We ran PBEsol0+SOC on LuAsO₃ [#160] and found that its atomic volume is 16.1 A^3/atom. We ran r2SCAN+D3(BJ) on B₂S₂O₉ [#5] ((001)-plane biaxial strain: +1%) and found that its atomic volume is 10.6 A^3/atom. When Pb₃Sn₃Se₅Te [#12] is calculated with PET-OMAD-S (machine-learned potential), the atomic volume is 28.3 A^3/atom. When MgLa₂CrO₆ [#148] ((0001)-plane biaxial strain: +0.8%) is calculated with r²SCAN, the atomic volume is 11.9 A^3/atom. Measurements on unstrained TiIr (P4/mmm) find a volume of 14.74 Å³/atom (diffraction). When L10 TiIr (uniaxially strained by +1.6% along [110]) is calculated with r2SCAN+rVV10, the atomic volume is 14.9 A^3/atom. We ran r²SCAN on Tl₂SeCl₄Br₂ [#139] ((001)-plane biaxial strain: -3%) and found that its atomic volume is 27.6 A^3/atom. When Bi₈Te₃ [#166] (uniaxially strained by -2% along [0001]) is calculated with r2SCAN+D3(BJ), the atomic volume is 34.7 A^3/atom. We ran Stillinger-Weber (force field) on ordered Cd₀.₂Zn₀.₈S₀.₄Se₀.₆ [#44] ((100)-plane biaxial strain: -2%) and found that its atomic volume is 22.1 A^3/atom. As measured, C6Cl4O2 (P21/c) at ambient pressure has a volume of 17.01 Å³/atom (100 K, diffraction). When C6Cl4O2 [P21/c] (at 3 GPa) is calculated with SevenNet-l3i5+D3(BJ) (machine-learned potential), the atomic volume is 14.3 A^3/atom. We ran rigid-ion Morse (force field) on ZrGeSi₂O₈ [#143] and found that its atomic volume is 20.3 A^3/atom. When ScAuGa [#189] is calculated with r²SCAN, the atomic volume is 18.2 A^3/atom. We ran PET-OMat-S (machine-learned potential) on CrNi₃As₂ [#72] and found that its atomic volume is 12.9 A^3/atom. We ran GGA-PBEsol on Ni₇AgIn₄ [#44] and found that its atomic volume is 14.1 A^3/atom. We ran GGA-PBEsol on Lu₄CSe₃ [#65] and found that its atomic volume is 19.9 A^3/atom. We ran PET-MAD-S 1.6 (machine-learned potential) on Rh4CuZnGa2 [P4/mmm] (P4/mmm order with 100% unlike pairs) and found that its atomic volume is 13.2 A^3/atom. Measurements on BaBiO3 (C2/m) find a volume of 16.35 Å³/atom (diffraction). We ran PET-OMAD-S (machine-learned potential) on monoclinic BaBiO₃ [#12] and found that its atomic volume is 16.4 A^3/atom.